Computed values

## VW2NbS8 (P3m1)
PBE+D3(BJ) results
calculated VBM–CBM gap: 0.0 eV

## KBiHf2O6 (Pmm2)
DFT-PBEsol results
calculated VBM–CBM gap: 3.3 eV

## Sc3AlN4 (Cmmm), -1% uniaxial strain along [001]
DFT-HSE06 results
calculated VBM–CBM gap: 1.3 eV

## OsAl2 (I4/mmm), under biaxial strain of +1.6% in the (001) plane, other dimensions fixed
GW (G₀W₀@PBE) results
calculated VBM–CBM gap: 0.7 eV

## LiBiO3 (R-3c), using the LiNbO3 cell parameters
HSE06@PBE results
calculated VBM–CBM gap: 2.3 eV
experiment: unstrained LiBiO3 (Pccn): optical gap = 1.7 eV (diffuse reflectance)

## GaSb (F-43m), using the InSb cell parameters
PBE0 results
calculated VBM–CBM gap: 0.0 eV
experiment: unstrained GaSb (phase not stated): band gap = 0.7 eV (300 K, bulk)

## TaMoCo6 (P4/mmm)
WC results
calculated VBM–CBM gap: 0.0 eV

## In4Al2P5Sb (Cm)
DFT-r2SCAN results
calculated VBM–CBM gap: 0.5 eV

## galena (PbS) (Fm-3m)
DFT-PBEsol results
calculated VBM–CBM gap: 0.2 eV
experiment: band gap = 0.41 eV (cubic, 298 K)

## AlBP2 (Pm), +0.5% uniaxial strain along [001]
PBE0@PBE results
calculated VBM–CBM gap: 2.0 eV

## SnSiO4 (P21), (001) in-plane biaxial strain of +2%
DFT-PBEsol results
calculated VBM–CBM gap: 3.1 eV

## spinel MgIn2O4 (Fd-3m), P = 1.5 GPa
HSE06@PBE results
calculated VBM–CBM gap: 3.5 eV

## In2SeS (P-6m2), at 1 GPa
PBE0@PBE results
calculated VBM–CBM gap: 1.8 eV

## Ti2HfCN2 (Immm)
DFT (LDA) results
calculated VBM–CBM gap: 0.0 eV

## TlGeI3 (R3m), +0.8% [0001] uniaxial strain
HSE06@PBE results
calculated VBM–CBM gap: 1.4 eV

## WMoSeS2Te, free-standing 2D crystal, +1.6% uniaxial strain along the shortest lattice vector
DFT-PBEsol results
calculated VBM–CBM gap: 1.4 eV

## Si5C4Ge (P3m1), at 16 GPa
DFT-PBEsol results
calculated VBM–CBM gap: 0.0 eV

## CdSnSe2 (P4mm), using the CdSnS2 cell parameters
DFT-HSE06 results
calculated VBM–CBM gap: 0.0 eV

## NbVO5 (Cm), (001) in-plane biaxial strain of +3%
rev-vdW-DF2 results
calculated VBM–CBM gap: 1.6 eV

## MnZnS2 (Cm), +1% biaxial strain in the (010) plane
DFT-HSE06 results
calculated VBM–CBM gap: 3.1 eV

## HfZr2TiN4 (Cccm)
DFT-PBEsol results
calculated VBM–CBM gap: 0.0 eV

## Na6BiSbO8 (P2), under biaxial strain of -4.5% in the (100) plane, other dimensions fixed
RPBE results
calculated VBM–CBM gap: 1.6 eV

## stishovite (SiO2) (P42/mnm)
PBE0 results
calculated VBM–CBM gap: 8.1 eV
experiment: optical gap = 8.75 eV (single crystal, 290 K, optical absorption threshold)

## ScGa2AlO6 (R3)
GW (G₀W₀@PBEsol) results
calculated VBM–CBM gap: 5.7 eV

## tetragonal SrHfO3
HSE06@PBE results
calculated VBM–CBM gap: 5.9 eV
experiment: SrHfO3 (cubic perovskite, Pm-3m): band gap = 6.1 eV

## Ga3AlAs3Sb (Cm), under +1.8% shear between [010] and [100]
HSE06@PBE results
calculated VBM–CBM gap: 1.1 eV

## tetragonal WSi2 (I4/mmm), (001) in-plane biaxial strain of -1.2%
DFT-PBEsol results
calculated VBM–CBM gap: 0.0 eV
experiment: WSi2 (hexagonal, P6222): band gap = 0.4 eV (film, from temperature dependence of resistivity, resistivity versus temperature)

## LiAlC (P63/mmc)
DFT-PBE results
calculated VBM–CBM gap: 1.8 eV

## MoAsI (Pnma)
optB88-vdW results
calculated VBM–CBM gap: 0.0 eV

## ZrTaNb2N4 (R-3m)
rVV10 results
calculated VBM–CBM gap: 0.0 eV

## CsLiTa2O6 (Amm2), using the RbLiTa2O6 cell parameters
HSE06@PBE results
calculated VBM–CBM gap: 4.3 eV

## zinc-blende SiGe (F-43m), -2.25% biaxial strain in the (001) plane
DFT-HSE06 results
calculated VBM–CBM gap: 0.9 eV
experiment: Si0.5Ge0.5 (alloy, amorphous): optical gap = 1.43 eV (film, hydrogenated a-Si,Ge:H, about 50 at.% Ge, magnetron sputtered, Tauc plot)